We ran rev-vdW-DF2 on ordered W0.5Mo0.5S0.25Te1.75 (Pm, monoclinic) (remark: doubtful) and found that its hole mass (harmonic mean over directions) is 2.232 m_e.
We ran PBE+D4 on cubic perovskite AlLaO3 (+2% biaxial strain in (111), no Poisson relaxation) (remark: doubtful) and found that its hole mass (harmonic mean over directions) is 0.932 m_e.
As measured, unstrained CrCuS2 (R3m) has an ordered moment of 2.37 μB (for Cr, by neutron diffraction). When CrCuS2 (R-3m, rhombohedral) (-3% [0001] uniaxial strain, lateral dimensions fixed) is calculated with DFT (PBEsol), the hole mass (harmonic mean over directions) is 0.473 m_e, the largest spin moment on one atom is 2.790 μB, the energy relative to the unstrained cell is 16.12 meV/atom and the uniaxial stress, positive in tension is -9.804 GPa.
We ran DFT (PBEsol) on MgN2Si (R3m, rhombohedral) (keeping the MgGeN2 lattice) (remark: doubtful) and found that its hole mass (harmonic mean over directions) is 0.755 m_e.
We ran PBE+D3 on ordered Ge1.5Si1.5N4 (Imm2, orthorhombic) and found that its hole mass (harmonic mean over directions) is 0.742 m_e.
In experiments on unstrained CrPO4 (β, CrVO4 type, Cmcm), the ordered moment is 2.5 μB (for Cr, neutron diffraction). When β-CrPO4 (Cmcm) (-3% biaxial strain in the (001) plane) is calculated with r2SCAN meta-GGA (remark: not the ground state), the hole mass (harmonic mean over directions) is 2.422 m_e, the largest spin moment on one atom is 2.862 μB, the energy relative to the unstrained cell is 19.59 meV/atom and the mean in-plane stress, positive in tension is -9.897 GPa.
We ran PBE+D3(BJ) on ordered AlSe0.75S0.25 (P3m1, trigonal) and found that its hole mass (harmonic mean over directions) is 0.462 m_e.
When w-BN (P63mc) (-3% uniaxial strain along [0001]) is calculated with r2SCAN meta-GGA, the hole mass (harmonic mean over directions) is 0.714 m_e, the energy relative to the unstrained cell is 18.82 meV/atom and the uniaxial stress, positive in tension is -35.13 GPa.
When ordered GeS0.25Se1.75 (C2, monoclinic) (+1.5% biaxial strain in (010), no Poisson relaxation) is calculated with r2SCAN meta-GGA (remark: doubtful), the hole mass (harmonic mean over directions) is 0.558 m_e.
We ran GLLB-SC on AsGa6P5 (P-4m2, tetragonal) (-1% uniaxial strain parallel to [100]) and found that its hole mass (harmonic mean over directions) is 0.228 m_e.
When AlN2OTa (C2/m, monoclinic) is calculated with DFT (PBEsol), the hole mass (harmonic mean over directions) is 0.768 m_e.
When a sheet of PbCl2 is calculated with DFT (PBE), the hole mass (harmonic mean over directions) is 1.926 m_e and the mean in-plane Young's modulus of the sheet is 16.18 N/m.
We ran r2SCAN meta-GGA on NiO3Zr (R3c, rhombohedral) (remark: doubtful) and found that its hole mass (harmonic mean over directions) is 6.117 m_e.
When K3SbTe4 (R3c) (-2.4% uniaxial strain along [11-20], other dimensions held) is calculated with PW91, the hole mass (harmonic mean over directions) is 0.909 m_e.
We ran DFT (PBEsol) on AsAuSSe (R3m, rhombohedral) (at p = 3 GPa) and found that its hole mass (harmonic mean over directions) is 0.505 m_e.
We ran r2SCAN meta-GGA on ordered Sn0.25Ge0.25Si0.5O2 (Immm, orthorhombic) (+2% uniaxial strain parallel to [100]) and found that its hole mass (harmonic mean over directions) is 1.333 m_e, its energy relative to the unstrained cell is 4.974 meV/atom and its uniaxial stress, positive in tension is 8.774 GPa.